crystal  symmetry  lab value  functional  energy of formation [eV/atom]
Sc<sub>3</sub>PbC  No. 221  -  r²SCAN  -0.81
BiI<sub>2</sub>Br  No. 62  -  r2SCAN+D4  -0.59
Li<sub>2</sub>PtAu  No. 44  -  r²SCAN  -0.50
Be<sub>2</sub>PtSe<sub>3</sub>  No. 164  -  r²SCAN  -0.55
K4HCl2  R-3m  -  r2SCAN+rVV10  -1.36
GeTe  No. 36  GeTe (R3m): formation enthalpy -49.5 kJ/mol (powder, 298 K)  r2SCAN+rVV10  -0.04
CaCu<sub>2</sub>Te<sub>2</sub>  No. 164  -  r2SCAN+rVV10  -0.72
Ti5N4H  I4/m  -  PBEsol  -1.70